Simulation summary

SrCaIr2O6 [C2/m, No. 12], 2:2 superlattice | SevenNet-l3i5 (machine-learned potential) | cell volume per atom 12.2 A^3/atom
ZrTiSi2O8 [I-4m2, No. 119], 1:1 superlattice | HSE06 (remark: doubtful) | electron effective mass 3.73 mₑ
Y2SnGe [Amm2, No. 38], 1:1 superlattice | GGA-PBEsol | ΔEf -0.88 eV per atom
NbS2 [R-3m] | LDA | density of states within about 0.4 eV of the Fermi energy 0.532 states/eV per atom
Sc2SeSF2 [Pmm2, No. 25], 3:3 superlattice | GGA-PBEsol | electron effective mass 0.46 mₑ
NaYbSe2 [P6_3/mmc, No. 194] | r²SCAN | cell volume per atom 25.0 A^3/atom; vs lab value: NaYbSe2 (R-3m): volume = 24.67 Å³/atom (298 K, diffraction)
Nb2AlGa [P2/c], 2 + 2 superlattice | r²SCAN | avg. distance from Ga to its 9 NNs 2.691 Å | avg. distance from Al to its 9 NNs 2.687 Å
Ca3MgC [Pm-3m, No. 221] | r²SCAN | ΔEf 0.11 eV per atom